Computed values

Crystal  Space group  Case  Theory  Remark  Calculated E_gap [eV]  observed
Sn4Pb4S2Te5Se  P2/m, No. 10  -  hybrid DFT (HSE06)  -  0.32  -
BaRuN3  C2/m  -  vdW-DF-cx  doubtful: the gap is so narrow that the bands may be crossed or inverted  0.03  -
Mg2Sn2PbTe5  I4mm, No. 107  -  M06-SX  -  0.85  -
AuZnSb  P63mc, No. 186  (0001) plane strained biaxially by -3%  hybrid DFT (HSE06)  -  0.00  -
CoMn2Ge  F-43m, No. 216  P = 12 GPa  DFT (r2SCAN)  doubtful  0.00  -
LaLuAl2O6  P-3m1  -  DD-r2SCANH  -  6.13  -
PtHf3Se8  P-3m1, No. 164  -  HSE06+D3(BJ)  -  0.82  -
As2S2Se  R-3m, No. 166  under biaxial strain of +1.5% in the (0001) plane, other dimensions fixed  HSE06+D3  -  1.16  unstrained As2S2Se (amorphous): optical gap 2.1 eV
CH6BF4N3  R3m, No. 160  -  HSE06+D3  -  7.45  optical gap 6.42 eV (UV transmission cut-off edge)
Rh2LaO6  P-31m, No. 162  (10-10) plane strained biaxially by -2.4%  hybrid DFT (HSE06)  -  0.00  -
SbGaS2Se  Cm, No. 8  -  hybrid DFT (HSE06)  -  1.66  -
Pb2Mg6Se4Te3S  Fmm2  -3% biaxial strain in the (001) plane  DFT (PBEsol)  -  1.16  -
HfPtVS6  P312  -  HSE06+D3(BJ)  -  0.00  -
Bi4SrBaO8  Cm, No. 8  -  TASK  -  3.89  -
SnKCs2OF5  I4mm, No. 107  -  hybrid DFT (HSE06)  -  4.71  -
W6S3O  Amm2, No. 38  -  hybrid DFT (HSE06)  -  0.00  -